r²SCAN predicts that ZnAg4Sr (space group P-6m2, #187) has a cell parameter a of 5.764 Å, a c of 4.398 Å, a theoretical density of 7.669 g/cc, an avg. NN distance rNN of 2.844 Å and an average distance between Sr and its 18 nearest neighbours of 3.526 Å.
r2SCAN+rVV10 predicts that the neutral Se_i defect in In2MgSe4 (space group Fd-3m, #227) (28-atom simulation cell) has a calculated largest spacing between adjacent energy levels near the Fermi level of 0.695 eV and a calculated gap between the highest occupied and lowest unoccupied levels of 0.695 eV.
r²SCAN gives Sc8HfGe3N3 (space group Cm, #8) (pair in the far arrangement) a closest separation of the Hf atom pair of 5.457 Å.
PBEsol+D3(BJ) gives the (11-20) Al2SrAs2 surface (space group P63/mmc, #194) (t_film = 6.0 Å) a work function of 3.7 eV.
TM gives the neutral Va_Ga defect (next to 1 Ga and 3 S) in a sheet of ordered GaTe0.5S0.5 (48-atom simulation cell) (remark: doubtful) a work function of 5.1 eV.
GGA-PBEsol predicts that the (0001) PtRh3 surface (space group P63/mmc, #194) (t_film = 6.6 Å) has a work function of 5.5 eV.
HSE12s gives the (100) surface of Co4PtNi8 (space group C2/m) (7.8 Å film) a calculated band-gap energy of 0.0 eV.
PET-OMat-S (machine-learned potential) gives the Ni_In defect (site 2 of 2) in γ-InSe (1/14 substitution) (remark: doubtful: it includes the strain energy of another functional's geometry) a ΔE_sub of 1.8 eV.
Experimentally, MnSe (P63mc) has a volume of 24.70 Å³/atom (diffraction). HSE06 predicts that gamma-MnSe (remark: not the ground state) has a cell volume per atom of 26 A^3/atom.
HSE06 predicts that ordered Ba2Si0.5Ge0.5 (space group R-3m, #166) (remark: doubtful) has a calculated largest spacing between adjacent energy levels near the Fermi level of 0.339 eV.
r²SCAN gives the (101) Cu2Pt3Mo surface (space group P4/mmm, #123) (t_film = 5.3 Å) an avg. NN distance rNN of 2.540 Å, a slab thickness d between the centres of the outermost atoms of 4.463 Å and a minimum distance between any two atoms of 2.454 Å.
PET-OMat-S (machine-learned potential) gives RhZrAs (space group F-43m, #216) a softest optical mode frequency at q = 0 (negative if unstable) of 182.4 cm^-1.